Ba1 Bi1 Hg1 Rb1 [F-43m] was studied in hybrid DFT (HSE06), where its calculated smallest valence-to-conduction band gap at the same k-point equals 1.389 eV.
Within HSEsol, F6 Ge1 Sr1 [R-3m] is found to have a calculated smallest valence-to-conduction band gap at the same k-point of 8.130 eV and a mh* (harmonic average over directions) of 2.728 mₑ.
A sheet of CdAt2 [R-3m] (1 layer) was studied in TASK, where its calculated smallest valence-to-conduction band gap at the same k-point equals 3.289 eV.
The (001) surface of RbAuSeS2 [C2/c] (13.7 Å film) was studied in sX-LDA, where its calculated smallest valence-to-conduction band gap at the same k-point equals 2.281 eV.
Within hybrid DFT (HSE06), As1 Cu1 Ga2 Te2 [I-4m2] is found to have a calculated smallest valence-to-conduction band gap at the same k-point of 0.926 eV.
The (11-20) surface plane of I2 Rb1 Tl1 [R3m] (thickness t = 9.8 Å) was studied in HISS, where its calculated smallest valence-to-conduction band gap at the same k-point equals 4.005 eV.
Within WC, the (11-20) surface plane of As1 F6 K1 [R-3m] (thickness t = 3.7 Å) is found to have a calculated smallest valence-to-conduction band gap at the same k-point of 4.985 eV.
Within DFT (LDA), the (10-10) surface plane of Mg3 N2 [P6_3/mmc] (thickness t = 12.0 Å) is found to have a calculated smallest valence-to-conduction band gap at the same k-point of 0.364 eV. In the lab, bulk Mg3 N2 (anti-bixbyite, Ia-3) shows a band gap of 2.8 eV.
The (11-20) surface plane of Bi1 N1 Sr3 [P6_3/mmc] (thickness t = 7.2 Å) was studied in hybrid DFT (HSE06), where its calculated smallest valence-to-conduction band gap at the same k-point equals 0.156 eV. Experiment gives Bi1 N1 Sr3 (Pm-3m) an optical gap of 0.89 eV (at an unstated temperature, by diffuse reflectance, on a powder).
Within hybrid DFT (HSE06), the (010) surface plane of Cd4 S1 Se3 [C2/m] (thickness t = 3.9 Å) is found to have a calculated smallest valence-to-conduction band gap at the same k-point of 1.788 eV.
The (110) surface plane of Te4 Ti1 [P4/mcc] (thickness t = 9.1 Å) was studied in mBEEF, where its calculated smallest valence-to-conduction band gap at the same k-point equals 0.159 eV.
Within hybrid DFT (HSE06), the (100) surface plane of Ca2 O4 Zr1 [Pbam] (thickness t = 5.7 Å) is found to have a calculated smallest valence-to-conduction band gap at the same k-point of 3.106 eV.
A free-standing 2D crystal of Hf3 S4 Se1 Te1 [Cm] (2 layers thick) was studied in HSE12s, where its calculated smallest valence-to-conduction band gap at the same k-point equals 0.852 eV.
Within HISS+SOC, a free-standing 2D crystal of Cu2 Hf1 Se3 [P2_1/m] (1-layer) is found to have a calculated smallest valence-to-conduction band gap at the same k-point of 1.439 eV and a mh* (harmonic average over directions) of 0.497 mₑ.
Al1 N1 [P4_2/mnm] was studied in hybrid DFT (HSE06), where its calculated smallest valence-to-conduction band gap at the same k-point equals 5.228 eV. In the lab, Al1 N1 (F-43m) shows a smallest direct gap of 5.93 eV (film, spectroscopic ellipsometry).
Within r2SCAN+SOC, the (010) surface plane of Cs1 F3 Na2 [Immm] (thickness t = 9.1 Å) is found to have a calculated smallest valence-to-conduction band gap at the same k-point of 5.912 eV.